According to MACE-MPA-0 (machine-learned potential), Sn7Ge3Pb2 (space group P3m1) has a shear modulus (Hill average) of 10.39 GPa, a Young's modulus (Hill average) of 28.29 GPa, an elastic constant C11 of 48.73 GPa, an elastic constant C12 of 27.20 GPa, an elastic constant C13 of 24.18 GPa and an elastic constant C33 of 58.52 GPa.
At the SevenNet-0+D3(BJ) (machine-learned potential) level, Lu4GaNbO10 (space group Cc) (remark: without LO-TO splitting) shows a top optical phonon of 847 cm-1.
According to PBEsol, Cd₃SeTe₂ (space group Imm2, No. 44) (+1.5% (010) biaxial strain, out-of-plane dimension fixed) has a hole mass (harmonic mean over directions) of 0.131 m_e, an energy relative to the unstrained cell of 4.081 meV/atom and a mean in-plane stress, positive in tension of 1.449 GPa.
According to AM05, B2 AuZn (space group Pm-3m) has a density of states within about 0.2 eV of the Fermi level of 0.232 states/eV per atom and a mean Fermi velocity of 14.85 10⁵ m/s.
At the PBE level, MgCdZn₂Se₄ (magnesium cadmium zinc selenide) (space group P3m1, No. 156) (constrained to the MgCdZn₂S₄ lattice) shows a calculated smallest direct gap of 1.258 eV.
According to r2SCAN, ZrO2 (space group P42/nmc) (+4.5% shear strain between [001] and [100]) has a mean electron mass of 0.86 m_e.
According to PBE0@PBE, CdZnTe₂ (cadmium zinc telluride) (space group Pmm2, No. 25) has a calculated smallest direct gap of 2.211 eV.
At the PET-OMat-S (machine-learned potential) level, Cd₄HgSe₅ (cadmium mercury selenide) (space group Imm2, No. 44) shows a bulk modulus of 44 GPa.
According to PBE, HfZr₃O₈ (hafnium zirconium oxide) (space group Pmm2, No. 25) (+1% biaxial strain parallel to (001)) (remark: doubtful) has a hole mass (harmonic mean over directions) of 1.484 m_e.
At the HSE06@PBE level, CdZn₃S₄ (cadmium zinc sulfide) (space group P3m1, No. 156) (+0.75% biaxial strain parallel to (10-10)) shows a calculated band gap of 2.43 eV. In the lab, Cd0.25Zn0.75S (alloy, P63mc) shows a band gap of 3.2 eV (film, optical absorption).
According to PBEsol, GeZrO₄ (space group P-4m2, No. 115) (under 4 GPa) has a volume of 10.3 Å³/atom. In the lab, GeZrO4 (I41/a) at ambient pressure shows a volume of 10.41 Å³/atom (diffraction).
According to rSCAN, CaMn₂As₂ (calcium manganese arsenide) (space group P-3m1, No. 164) (-2% biaxial strain parallel to (0001)) has a largest spin moment on one atom of 3.965 μB.
According to PBEsol, hexagonal germanium dioxide (under 3 GPa) has a volume of 12.7 Å³/atom. As measured, GeO2 (P3121) at ambient pressure has a volume of 13.54 Å³/atom (298 K, diffraction).
According to PET-OMat-S (machine-learned potential), cubic perovskite SRO has a shear modulus (Hill average) of 60.65 GPa, a Young's modulus (Hill average) of 160.4 GPa, an elastic constant C11 of 237.9 GPa, an elastic constant C12 of 106.2 GPa, an elastic constant C44 of 57.43 GPa and a Poisson's ratio (Hill average) of 0.322. Experiment gives SrRuO3 (Pnma) a shear modulus of 60.1 GPa (sound velocities), a Young's modulus of 161 GPa (sound velocities) and a Poisson's ratio of 0.343 (polycrystal, 97% dense, ultrasonic pulse-echo).
At the PBE level, Rh2O3(II)-type indium oxide shows a volume of 12.9 Å³/atom. In the lab, In2O3 (R-3c) shows a volume of 12.61 Å³/atom (diffraction).
At the PBEsol level, MgZn₃Te₄ (magnesium zinc telluride) (space group P3m1, No. 156) (constrained to the CdZn₃Te₄ lattice) shows a hole mass (harmonic mean over directions) of 0.226 m_e.
At the PBE level, Ta₂NbWS₈ (tantalum niobium tungsten sulfide) (space group P-1, No. 2) (remark: doubtful: it relaxed to a cell whose proportions differ from the given one's by over 8%) shows an energy of formation of -0.81 eV/atom.
According to r2SCAN, SnSi4C5 (space group I-4m2) (+5.4% shear strain between [100] and [001]) has a static permittivity of 10.7.
According to MACE-MPA-0 (machine-learned potential), cuprite (cuprous oxide) (+1.5% uniaxial strain parallel to [110]) has a volume of 13.2 Å³/atom. Experiment gives unstrained Cu2O (Pn-3m) a volume of 12.97 Å³/atom (diffraction).
At the PBE level, Fe₄GeSi₃ (space group R3, No. 146) (+1% biaxial strain parallel to (0001)) shows a strain normal to the (0001) plane of -0.636 %.
According to PBEsol, the Fe-Co-Ni compound Fe₂CoNi (space group P3m1, No. 156) has a lattice constant a of 2.430 Å, a lattice constant c of 7.784 Å, a density of 9.565 g/cm³ and a mean distance to the nearest neighbour of 2.364 Å.
According to vdW-DF-cx, HfZrSe₃Te₃ (space group Pm, No. 6) has a volume of 26.1 Å³/atom.
According to PBEsol, Ge3Sn (space group P-3m1) (+1.6% biaxial strain in the (0001) plane, other dimensions held) (remark: without LO-TO splitting) has a top optical phonon of 262 cm-1.
At the PBE+D3 level, wurtzite gallium nitride shows a calculated band gap of 1.72 eV. When it is measured, the band gap is 3.4 eV (2H).
At the LDA level, Sc₃AlO₆ (scandium aluminum oxide) (space group R-3, No. 148) (constrained to the AlIn₃O₆ lattice) shows a mean electron mass of 2.45 m_e.
At the PBEsol level, SbAgSn₂Bi₂ (space group P-6m2, No. 187) shows a volume of 26.4 Å³/atom.
According to PBE, nickel monophosphide (space group P6₃/mmc, No. 194) (remark: without LO-TO splitting) has a top optical phonon of 316 cm-1.
According to MACE-MPA-0 (machine-learned potential), In₃ScO₆ (indium scandium oxide) (space group R3, No. 146) has a shear modulus (Hill average) of 64.80 GPa, a Young's modulus (Hill average) of 170.8 GPa, an elastic constant C11 of 265.6 GPa, an elastic constant C12 of 134.2 GPa, an elastic constant C13 of 103.5 GPa and an elastic constant C33 of 210.2 GPa.
According to LDA, NaAgCuF₄ (sodium silver copper fluoride) (space group Pc, No. 7) ([010], [001] shear strain component = +2.25%) (remark: doubtful) has a mean electron mass of 2.55 m_e.
At the AM05 level, La4SbBi3 (space group Pm-3m) shows an energy of formation of -1.08 eV/atom.
At the PBE level, the Mn-Fe-Co-Ni compound MnFeCoNi (space group P4mm, No. 99) (remark: doubtful: it includes the strain energy of another functional's geometry) shows an energy of formation of 0.05 eV/atom.
At the PBE level, wurtzite boron arsenide (+2% (0001) biaxial strain, out-of-plane dimension fixed) shows an energy relative to the unstrained cell of 12.13 meV/atom and a mean in-plane stress, positive in tension of 6.709 GPa.